DFT-r2SCAN run on Y₂Tc₃Al (R3̄m, no. 166) finished: bulk modulus B = 148 GPa
DFT-PBEsol run on Re₂N (P6₃/mmc, no. 194) finished: bulk modulus B = 425 GPa; vs measured: bulk modulus 401 GPa (powder, experimental bulk modulus from cited work)
DFT-r2SCAN run on MgAl₂Se₄ (R3̄m, no. 166) finished: bulk modulus B = 27 GPa
DFT-r2SCAN run on LiNb₁₅N₁₆ (Fmm2, no. 42) finished: bulk modulus B = 315 GPa
DFT-r2SCAN run on Ho₃ScO₆ (R3̄, no. 148) finished: bulk modulus B = 164 GPa
r2SCAN+rVV10 run on Pd₅SnSe₂ (I4/mmm, no. 139) finished: bulk modulus B = 62 GPa
r2SCAN+rVV10 run on Nb₂Te₃ (P2₁/m, no. 11) finished: bulk modulus B = 64 GPa
DFT-r2SCAN run on Mn3Al5 (I4/mmm) finished: bulk modulus B = 99 GPa
r2SCAN+rVV10 run on Pd₄AuIn (C2/m, no. 12) finished: bulk modulus B = 174 GPa
DFT-r2SCAN run on Ti3Rh2Cd3 (P4/mmm) finished: bulk modulus B = 109 GPa
DFT-r2SCAN run on La4PtCu3 (Pmm2) finished: bulk modulus B = 58 GPa
DFT-r2SCAN run on BiCd₂SbO₆ (R3, no. 146) finished: bulk modulus B = 142 GPa
DFT-PBEsol run on Pb7CdGa16Te16Se16 (C2) finished: bulk modulus B = 30 GPa
DFT-r2SCAN run on La₂Rh₂In (P4/mbm, no. 127) finished: bulk modulus B = 85 GPa
DFT-r2SCAN run on TaCo₂B₂ (C2/m, no. 12) finished: bulk modulus B = 264 GPa
DFT-PBEsol run on Ti8N5 (P-4m2) finished: bulk modulus B = 222 GPa
r2SCAN+U run on Ba₄Mo₃O₁₀ (I4/mmm, no. 139) finished: bulk modulus B = 140 GPa
r2SCAN+rVV10 run on LuPt₂Cu₃ (P6/mmm, no. 191) finished: bulk modulus B = 170 GPa
r2SCAN+U run on Zn₁₅NiV₁₆O₄₈ (P1, no. 1) finished: bulk modulus B = 147 GPa
DFT-r2SCAN run on La₂MgCrO₆ (P1̄, no. 2) finished: bulk modulus B = 166 GPa
DFT-r2SCAN run on SrAlSiN3 (Cc) finished: bulk modulus B = 172 GPa
DFT-r2SCAN run on Nd₂W₂C₃ (C2/m, no. 12) finished: bulk modulus B = 162 GPa
DFT-r2SCAN run on CuAu₆In₂ (P4₂/mnm, no. 136) finished: bulk modulus B = 130 GPa
DFT-r2SCAN run on Tl₂GeF₆ (P3̄m1, no. 164) finished: bulk modulus B = 32 GPa
DFT-PBEsol run on Zr₂BS MAX phase finished: bulk modulus B = 155 GPa
r2SCAN+rVV10 run on PtSnS (P2₁3, no. 198) finished: bulk modulus B = 130 GPa
DFT-r2SCAN run on Gd₂AsO₅ (P4/n, no. 85) finished: bulk modulus B = 151 GPa
DFT-r2SCAN run on LiCo₂Ni₅ (P4/mmm, no. 123) finished: bulk modulus B = 176 GPa
DFT-r2SCAN run on Zr3Ga3C5 (P63/mmc) finished: bulk modulus B = 193 GPa
DFT-r2SCAN run on Ba2MgTeO6 (Fm-3m) finished: bulk modulus B = 126 GPa
r2SCAN+rVV10 run on SiTe (R3m, no. 160) finished: bulk modulus B = 42 GPa
DFT-PBEsol run on YB₂C₂ (P4/mbm, no. 127) finished: bulk modulus B = 187 GPa; vs measured: bulk modulus 116 GPa (polycrystal)